Computed values

We ran r2SCAN on HfSnO4 in P2/c, monoclinic (temperature: 300) and found that its lattice thermal conductivity along the most conductive direction at 300 K (BTE, r2SCAN) is 18.48 W m-1 K-1, its mean κ_lat at 300 K with no phonon–isotope scattering (r2SCAN phonon BTE) is 15.98 W m-1 K-1, its four-phonon scattering fraction for heat-carrying modes at 300 K from the Boltzmann transport equation with r2SCAN is 2.7 %, its cutoff MFP giving half of the total lattice thermal conductivity at 300 K by the BTE with the r2SCAN meta-GGA is 74.2 nm, its BTE-calculated LTC along the a axis at 300 K using r2SCAN is 16.81 W m-1 K-1 and its component of the lattice thermal conductivity tensor along b at 300 K (DFT-r2SCAN, BTE) is 12.33 W m-1 K-1.

When Cs2AgNbTe4 in P-1, triclinic (temperature: 300) is calculated with r2SCAN+rVV10, the lattice thermal conductivity along the most conductive direction at 300 K (BTE, r2SCAN) is 0.30 W m-1 K-1, the mean κ_lat at 300 K with no phonon–isotope scattering (r2SCAN phonon BTE) is 0.28 W m-1 K-1, the four-phonon scattering fraction for heat-carrying modes at 300 K from the Boltzmann transport equation with r2SCAN is 17.4 %, the cutoff MFP giving half of the total lattice thermal conductivity at 300 K by the BTE with the r2SCAN meta-GGA is 10.3 nm, the BTE-calculated LTC along the a axis at 300 K using r2SCAN is 0.27 W m-1 K-1 and the component of the lattice thermal conductivity tensor along b at 300 K (DFT-r2SCAN, BTE) is 0.28 W m-1 K-1.

When ZnAlReN4 in I-4, tetragonal (temperature: 300) is calculated with r2SCAN, the lattice thermal conductivity along the most conductive direction at 300 K (BTE, r2SCAN) is 37.97 W m-1 K-1, the mean κ_lat at 300 K with no phonon–isotope scattering (r2SCAN phonon BTE) is 30.93 W m-1 K-1, the four-phonon scattering fraction for heat-carrying modes at 300 K from the Boltzmann transport equation with r2SCAN is 5.4 %, the cutoff MFP giving half of the total lattice thermal conductivity at 300 K by the BTE with the r2SCAN meta-GGA is 189.5 nm, the BTE-calculated LTC along the a axis at 300 K using r2SCAN is 26.50 W m-1 K-1 and the component of the lattice thermal conductivity tensor along b at 300 K (DFT-r2SCAN, BTE) is 26.50 W m-1 K-1.

We ran r2SCAN on Lu2ScGa3O9 in P6_3cm, hexagonal (temperature: 300) and found that its lattice thermal conductivity along the most conductive direction at 300 K (BTE, r2SCAN) is 14.22 W m-1 K-1, its mean κ_lat at 300 K with no phonon–isotope scattering (r2SCAN phonon BTE) is 12.35 W m-1 K-1, its four-phonon scattering fraction for heat-carrying modes at 300 K from the Boltzmann transport equation with r2SCAN is 3.5 %, its cutoff MFP giving half of the total lattice thermal conductivity at 300 K by the BTE with the r2SCAN meta-GGA is 104.3 nm, its BTE-calculated LTC along the a axis at 300 K using r2SCAN is 11.32 W m-1 K-1 and its component of the lattice thermal conductivity tensor along b at 300 K (DFT-r2SCAN, BTE) is 11.32 W m-1 K-1.

We ran r2SCAN+rVV10 on SiTe2 in P2_1/c, monoclinic (temperature: 300) and found that its lattice thermal conductivity along the most conductive direction at 300 K (BTE, r2SCAN) is 1.98 W m-1 K-1, its mean κ_lat at 300 K with no phonon–isotope scattering (r2SCAN phonon BTE) is 1.40 W m-1 K-1, its four-phonon scattering fraction for heat-carrying modes at 300 K from the Boltzmann transport equation with r2SCAN is 11.0 %, its cutoff MFP giving half of the total lattice thermal conductivity at 300 K by the BTE with the r2SCAN meta-GGA is 17.3 nm, its BTE-calculated LTC along the a axis at 300 K using r2SCAN is 0.63 W m-1 K-1 and its component of the lattice thermal conductivity tensor along b at 300 K (DFT-r2SCAN, BTE) is 1.50 W m-1 K-1.

We ran r2SCAN+rVV10 on Cu3VSeS3 in Cmc2_1, orthorhombic and found that its lattice thermal conductivity along the most conductive direction at 300 K (BTE, r2SCAN) is 9.56 W m-1 K-1 and its κ_lat of a polycrystal with 50 nm grains normalised to the single-crystal value (vdW-corrected r2SCAN, T = 300 K) is 32 %.

We ran r2SCAN+rVV10 on Zn2AuGaTe4 in I-42m, tetragonal (temperature: 300) and found that its lattice thermal conductivity along the most conductive direction at 300 K (BTE, r2SCAN) is 1.77 W m-1 K-1, its mean κ_lat at 300 K with no phonon–isotope scattering (r2SCAN phonon BTE) is 1.64 W m-1 K-1, its four-phonon scattering fraction for heat-carrying modes at 300 K from the Boltzmann transport equation with r2SCAN is 28.9 %, its cutoff MFP giving half of the total lattice thermal conductivity at 300 K by the BTE with the r2SCAN meta-GGA is 25.5 nm, its BTE-calculated LTC along the a axis at 300 K using r2SCAN is 1.77 W m-1 K-1 and its component of the lattice thermal conductivity tensor along b at 300 K (DFT-r2SCAN, BTE) is 1.77 W m-1 K-1.

In experiments on In4Se3 (Pnnm), the thermal conductivity is 0.84 W/(m K) (polycrystal, 323 K, less the electrons' part, laser flash). We ran r2SCAN+rVV10 on In4Se3 in Pnnm, orthorhombic (temperature: 300) and found that its lattice thermal conductivity along the most conductive direction at 300 K (BTE, r2SCAN) is 1.23 W m-1 K-1, its mean κ_lat at 300 K with no phonon–isotope scattering (r2SCAN phonon BTE) is 0.85 W m-1 K-1, its four-phonon scattering fraction for heat-carrying modes at 300 K from the Boltzmann transport equation with r2SCAN is 15.0 %, its cutoff MFP giving half of the total lattice thermal conductivity at 300 K by the BTE with the r2SCAN meta-GGA is 30.3 nm, its BTE-calculated LTC along the a axis at 300 K using r2SCAN is 0.55 W m-1 K-1 and its component of the lattice thermal conductivity tensor along b at 300 K (DFT-r2SCAN, BTE) is 0.75 W m-1 K-1.

We ran r2SCAN on Ga2Cr3O12 in R-3, rhombohedral (temperature: 300) and found that its lattice thermal conductivity along the most conductive direction at 300 K (BTE, r2SCAN) is 1.14 W m-1 K-1, its mean κ_lat at 300 K with no phonon–isotope scattering (r2SCAN phonon BTE) is 1.12 W m-1 K-1, its four-phonon scattering fraction for heat-carrying modes at 300 K from the Boltzmann transport equation with r2SCAN is 38.6 %, its cutoff MFP giving half of the total lattice thermal conductivity at 300 K by the BTE with the r2SCAN meta-GGA is 1.2 nm, its BTE-calculated LTC along the a axis at 300 K using r2SCAN is 1.14 W m-1 K-1 and its component of the lattice thermal conductivity tensor along b at 300 K (DFT-r2SCAN, BTE) is 1.14 W m-1 K-1.

When rhombohedral Al4C3 is calculated with r2SCAN, the lattice thermal conductivity along the most conductive direction at 300 K (BTE, r2SCAN) is 28.55 W m-1 K-1.

When KAl3SnBiSb3 in P3m1, trigonal (temperature: 300) is calculated with r2SCAN, the lattice thermal conductivity along the most conductive direction at 300 K (BTE, r2SCAN) is 6.84 W m-1 K-1, the mean κ_lat at 300 K with no phonon–isotope scattering (r2SCAN phonon BTE) is 5.00 W m-1 K-1, the four-phonon scattering fraction for heat-carrying modes at 300 K from the Boltzmann transport equation with r2SCAN is 17.5 %, the cutoff MFP giving half of the total lattice thermal conductivity at 300 K by the BTE with the r2SCAN meta-GGA is 41.2 nm, the BTE-calculated LTC along the a axis at 300 K using r2SCAN is 6.84 W m-1 K-1 and the component of the lattice thermal conductivity tensor along b at 300 K (DFT-r2SCAN, BTE) is 6.84 W m-1 K-1.

We ran r2SCAN on ZnAlON in R3m, rhombohedral (temperature: 300, grain: 20) and found that its lattice thermal conductivity along the most conductive direction at 300 K (BTE, r2SCAN) is 52.38 W m-1 K-1, its mean κ_lat at 300 K with no phonon–isotope scattering (r2SCAN phonon BTE) is 53.70 W m-1 K-1, its four-phonon scattering fraction for heat-carrying modes at 300 K from the Boltzmann transport equation with r2SCAN is 5.5 %, its cutoff MFP giving half of the total lattice thermal conductivity at 300 K by the BTE with the r2SCAN meta-GGA is 87.5 nm, its BTE-calculated LTC along the a axis at 300 K using r2SCAN is 52.38 W m-1 K-1 and its component of the lattice thermal conductivity tensor along b at 300 K (DFT-r2SCAN, BTE) is 52.38 W m-1 K-1.